{"formula": "ZrNb3C3", "sg": "R3m", "xc": "MACE-MPA-0 (machine-learned potential)", "volume [Å³/atom]": 13.1}
{"formula": "Ba4MgIn", "sg": "P4/mmm", "xc": "BLYP", "calculated band gap [eV]": 0.00}
{"formula": "TaMo", "sg": "Pmmm", "case": "(110) surface, 11.7 Å film", "xc": "EAM (force field)", "surface energy [J/m2]": 2.52}
{"formula": "MgS₃Y₂", "sg": "P3̄m1, No. 164", "xc": "DFT (LDA)", "remark": "doubtful", "density of states within about 0.2 eV of the Fermi level [states/eV per atom]": 0.256}
{"formula": "LaPd₄Sn₂", "sg": "I4/mcm, No. 140", "xc": "DFT-r2SCAN", "energy of formation [eV/atom]": -0.75}
{"formula": "AlRh₂Sc₃", "sg": "P4/mmm, No. 123", "case": "(110) face, 4.6 Å thin film", "xc": "HISS", "remark": "doubtful", "density of states within about 0.2 eV of the Fermi level [states/eV per atom]": 0.529}
{"formula": "D019 Ir₃W", "xc": "HSE12", "density of states within about 0.4 eV of the Fermi level [states/eV per atom]": 0.417}
{"formula": "CaAlF6", "sg": "Fm-3m", "xc": "DFT-r2SCAN", "volume [Å³/atom]": 16.5}
{"formula": "Al₃HfMn₈", "sg": "P3m1, No. 156", "case": "neutral aluminum vacancy (next to 4 Al and 12 Mn), relative to the pure elements, supercell of 36 atoms", "xc": "r2SCAN+rVV10", "remark": "doubtful: it includes the strain energy of another functional's geometry", "defect formation energy [eV]": 7.48}
{"formula": "Au₂U", "sg": "P6/mmm, No. 191", "case": "(101̄0) face, 4.1 Å thin film", "xc": "DFT-r2SCAN", "remark": "not the ground state", "density of states within about 0.2 eV of the Fermi level [states/eV per atom]": 0.813, "spin polarisation near the Fermi level [%]": 63.11, "largest spin moment on one atom [μB]": 3.311}
{"formula": "AlInLa₂Pd₄", "sg": "P3̄m1, No. 164", "case": "(101̄0) face, 7.8 Å thin film", "xc": "DFT-PBEsol", "remark": "doubtful", "density of states within about 0.2 eV of the Fermi level [states/eV per atom]": 0.614}
{"formula": "ordered Fe₃Al₀.₇₅Ga₀.₂₅", "sg": "Imm2, No. 44", "xc": "DFT-PBEsol", "mean distance from Al to its 12 nearest neighbours [Å]": 2.561}
{"formula": "Hf₂IrO₈W", "sg": "Cmmm, No. 65", "case": "neutral hafnium vacancy, relative to the pure elements, supercell of 24 atoms", "xc": "DFT-PBEsol", "defect formation energy [eV]": 7.81}
{"formula": "Ir₃Rh", "sg": "P6₃/mmc, No. 194", "xc": "DFT-PBEsol", "calculated band gap [eV]": 0.00}
{"formula": "YScRuAg", "sg": "P4mm", "case": "(110) surface, 4.7 Å film", "xc": "PET-OMat-S (machine-learned potential)", "surface energy [J/m2]": 1.09}
{"formula": "Ca3HfZr2N6", "sg": "C2/m", "case": "As substituting for N (next to 3 Ca, 2 Hf and 1 Zr), 1 in 18", "xc": "DFT-HSE06", "remark": "doubtful: it includes the strain energy of another functional's geometry", "substitution energy [eV]": 3.35}
{"formula": "RbCo2Se2", "sg": "I4/mmm", "case": "(101) surface, 3.7 Å film", "xc": "DFT-r2SCAN", "density of states within about 0.2 eV of the Fermi level [states/eV per atom]": 0.282, "spin polarisation near the Fermi level [%]": -51.01, "largest spin moment on one atom [μB]": 1.924}
{"formula": "α-CTa₂", "sg": "P3̄m1, No. 164", "xc": "HSEsol", "density of states within about 0.4 eV of the Fermi level [states/eV per atom]": 0.199}
{"formula": "ordered Sc₀.₆₂₅In₀.₃₇₅N", "sg": "Pmmm, No. 47", "case": "neutral nitrogen vacancy (site 1 of 4), relative to the pure elements, supercell of 32 atoms", "xc": "MACE-MPA-0 (machine-learned potential)", "defect formation energy [eV]": 1.16}
{"formula": "La4Ge2As", "sg": "I-42d", "xc": "DFT-r2SCAN", "lattice constant a [Å]": 9.346, "lattice constant c [Å]": 9.320}
{"formula": "C₂TcU", "sg": "Pnma, No. 62", "case": "nitrogen-on-carbon substitution (next to 2 Tc and 4 U), with 12.5% nitrogen", "xc": "BEEF-vdW", "density of states within about 0.4 eV of the Fermi level [states/eV per atom]": 1.357}
{"formula": "AgSrTe₃V", "sg": "P2₁/m, No. 11", "xc": "r2SCAN+rVV10", "remark": "doubtful: it includes the strain energy of another functional's geometry", "energy of formation [eV/atom]": -0.87}
{"formula": "ordered AgTe₀.₅S₀.₅", "sg": "Cmc2₁, No. 36", "case": "(110) face, 12.2 Å thin film", "xc": "DFT-HSE06", "remark": "doubtful", "calculated band gap [eV]": 0.60}
{"formula": "ordered Hf₀.₇₅Zr₀.₂₅P", "sg": "P3m1, No. 156", "case": "neutral zirconium vacancy, relative to the pure elements, supercell of 32 atoms", "xc": "MS-B86bl", "remark": "doubtful: it includes the strain energy of another functional's geometry", "defect formation energy [eV]": 3.86}
{"formula": "AsBePSn", "sg": "Cc, No. 9", "case": "neutral phosphorus vacancy, 32 atoms/cell", "xc": "DFT-HSE06", "calculated widest gap near the Fermi level [eV]": 0.643, "calculated gap between filled and empty levels [eV]": 0.000}
{"formula": "La₃P₂", "sg": "R3̄m, No. 166", "xc": "DFT-HSE06", "density of states within about 0.2 eV of the Fermi level [states/eV per atom]": 0.750}
{"formula": "Rh₃Sb₄Sr₂", "sg": "Fmmm, No. 69", "case": "(001) face, 13.3 Å thin film", "xc": "DFT-PBEsol", "density of states within about 0.2 eV of the Fermi level [states/eV per atom]": 0.581}
{"formula": "GaSi₂Ti₅", "sg": "I4/mcm, No. 140", "case": "neutral titanium vacancy (11-fold site), 32 atoms/cell", "xc": "r2SCAN+D3(BJ)-ATM", "density of states within about 0.4 eV of the Fermi level [states/eV per atom]": 1.033}
{"formula": "rock salt NZr", "case": "(001) face, 11.4 Å thin film", "xc": "DFT-PBEsol", "calculated band gap [eV]": 0.00, "experiment": "bulk NZr (Fm-3m): band gap = 0 eV (a metal, no gap)"}
{"formula": "Co₇Mn₃", "sg": "P4/mmm, No. 123", "case": "(101) face, 9.6 Å thin film", "xc": "DFT-PBEsol", "remark": "not the ground state; doubtful", "work function [eV]": 4.45}
{"formula": "CNbTa₃", "sg": "P1̄, No. 2", "case": "neutral tantalum vacancy (site 1 of 3), relative to the pure elements, supercell of 30 atoms", "xc": "r2SCAN+SOC", "remark": "doubtful: it includes the strain energy of another functional's geometry", "defect formation energy [eV]": 3.49}
{"formula": "Hg2Zn4S2Te3Se", "sg": "Cm", "xc": "DFT-PBEsol", "volume [Å³/atom]": 26.1}